crystal & space group & system & method & remark & result & experimental value \\
\hline
CoGeO3 & Cmcm & on the lattice of MnGeO3 & DFT-r2SCAN & - & maximum local spin moment 2.673 μ_B & unstrained CoGeO3 (C2/c): ordered moment 4.39 μB (single crystal, for Co, 3 K, single-crystal neutron diffraction) \\
double perovskite Sr$_{2}$NiWO$_{6}$ & I4/m & -1% [001] uniaxial strain & DFT-r2SCAN & - & maximum local spin moment 1.686 μ_B & unstrained Sr2NiWO6 (tetragonal B-site ordered double perovskite, I4/m): ordered moment 1.9 μB (for Ni, 1.5 K, neutron powder diffraction) \\
Sr$_{2}$CuF$_{6}$ & Cmce & ε = +1% along [100], all other strain components zero & DFT-HSE06 & - & maximum local spin moment 0.804 μ_B & - \\
CuCoP$_{2}$O$_{7}$ & C2 & external pressure of 8 GPa & DFT-PBEsol & - & maximum local spin moment 2.775 μ_B & - \\
zinc-blende MnTe & - & +1.5% (111) biaxial strain & MS-PBEl & - & maximum local spin moment 4.458 μ_B & unstrained MnTe (NiAs type, P63/mmc): ordered moment 5 μB (for Mn) \\
alpha-TeVO$_{4}$ & - & - & DFT-PBEsol & - & maximum local spin moment 0.984 μ_B & - \\
Zr$_{2}$Nb$_{3}$Fe & P6$_{3}$/mmc & - & DFT-PBE & - & maximum local spin moment 0.030 μ_B & - \\
antifluorite K$_{2}$ReCl$_{6}$ & Fm$\bar{3}$m & ε = +3% along [001], all other strain components zero & DFT-PBEsol & not the ground state & maximum local spin moment 2.296 μ_B; energy difference ΔE with respect to the unstrained lattice 1.250 meV per atom; σ (uniaxial, tension positive) 0.638 GPa & unstrained K2ReCl6 (Fm-3m): ordered moment 2.7 μB (for Re, neutron diffraction) \\
Ba2CoZnO2S2 & P3m1 & - & DFT-r2SCAN & - & maximum local spin moment 2.506 μ_B; median energy of optical transitions 6.757 eV & - \\
NaTbSe$_{2}$ & R$\bar{3}$m & -1.5% (11$\bar{2}$0) biaxial strain & DFT-PBEsol & - & maximum local spin moment 5.759 μ_B; energy difference ΔE with respect to the unstrained lattice 3.132 meV per atom; mean biaxial stress (tension positive) -1.295 GPa & - \\
CdCr$_{2}$VO$_{6}$ & R3 & R3 ordered phase, 12% dissimilar pairs & DFT-r2SCAN & - & maximum local spin moment 2.587 μ_B & - \\
LaFe$_{2}$Si$_{2}$N & Cmmm & - & DFT-HSE06 & not the ground state & maximum local spin moment 2.560 μ_B & - \\
NpBi & Fm-3m & - & DFT-PBEsol & - & maximum local spin moment 3.703 μ_B & ordered moment 2.48 μB (for Np, neutron diffraction) \\
Cu$_{2}$FeSnS$_{4}$ & Fmm2 & - & DFT (LDA) & - & maximum local spin moment 2.809 μ_B & - \\
GdInCl$_{6}$ & C2/c & - & rev-vdW-DF2 & - & maximum local spin moment 6.768 μ_B & - \\
CoAu$_{7}$Si$_{2}$ & I4/mmm & cell parameters taken from CoPt$_{7}$Si$_{2}$ & DFT (LDA) & - & maximum local spin moment 1.528 μ_B & - \\
LiCe$_{2}$RuO$_{6}$ & C2/m & - & DFT-r2SCAN & - & maximum local spin moment 1.092 μ_B & - \\
MnAl2TiO6 & R3 & +1% biaxial strain in the (0001) plane & DFT-HSE06 & not the ground state & maximum local spin moment 4.329 μ_B; energy difference ΔE with respect to the unstrained lattice 2.974 meV per atom; mean biaxial stress (tension positive) 4.964 GPa & - \\
Ca$_{2}$MnCl$_{6}$ & R$\bar{3}$ & - & PBEsol+U+SOC & - & maximum local spin moment 4.618 μ_B; largest magnitude of the atomic orbital moment μ$_{L}$ 0.001 μ_B & - \\
H$_{4}$Pb$_{2}$CuO$_{4}$Cl$_{2}$ & P4mm & - & DFT-HSE06 & - & maximum local spin moment 0.743 μ_B; median energy of optical transitions 10.39 eV & - \\
hexagonal Gd$_{2}$O$_{3}$ & P$\bar{3}$m1 & +5.4% shear, axes [11$\bar{2}$0] and [1$\bar{1}$00] & DFT-PBEsol & - & maximum local spin moment 6.778 μ_B; energy difference ΔE with respect to the unstrained lattice 6.363 meV per atom; shearing stress (τ) 2.748 GPa & - \\
BaCaCo$_{2}$O$_{8}$ & C2 & cell parameters taken from BaCaIr$_{2}$O$_{8}$ & SOGGA & - & maximum local spin moment 1.217 μ_B & - \\
BaMnOsO6 & P312 & -1.5% biaxial strain in the (0001) plane & PBEsol+U & - & maximum local spin moment 3.021 μ_B & - \\
FrCrS$_{2}$ & R$\bar{3}$m & moments aligned in the same direction & r²SCANh & - & maximum local spin moment 2.887 μ_B & - \\
cubic perovskite TlNiF3 & Pm-3m & -1% biaxial strain in the (110) plane & Hartree-Fock & doubtful: the result may have an error that comes from the set-up or the analysis & maximum local spin moment 1.916 μ_B & - \\
LiCoF$_{4}$ & Cmmm & - & DFT-r2SCAN & not the ground state & maximum local spin moment 3.065 μ_B & LiCoF4 (P21/c): ordered moment 3.62 μB (for Co, 2 K, neutron powder diffraction) \\
Pb2CoTeO6 & R-3 & - & TASK & - & maximum local spin moment 2.699 μ_B & Pb2CoTeO6 (monoclinic ordered double perovskite, P21/c): ordered moment 2.43 μB (for Co, 5 K, neutron powder diffraction) \\
Zn$_{2}$CrAl$_{3}$O$_{8}$ & R$\bar{3}$m & - & PBEsol+U & - & maximum local spin moment 2.705 μ_B & - \\
K3MnCl5 & I4/mcm & spins ferromagnetic & DFT-PBEsol & - & maximum local spin moment 4.196 μ_B & - \\
Cu$_{2}$MnSiSSe$_{3}$ & Cm & cell parameters taken from Cu$_{2}$CdSiSSe$_{3}$ & TPSS & - & maximum local spin moment 4.306 μ_B & - \\
BaCo$_{2}$F$_{6}$ & P$\bar{3}$1m & - & DFT-PBEsol & - & maximum local spin moment 2.621 μ_B & - \\
MnS2 & P63mc & -2.4% biaxial strain in the (0001) plane & DFT-HSE06 & - & maximum local spin moment 3.299 μ_B & unstrained MnS2 (Pa-3): ordered moment 5 μB (for Mn, 4.2 K) \\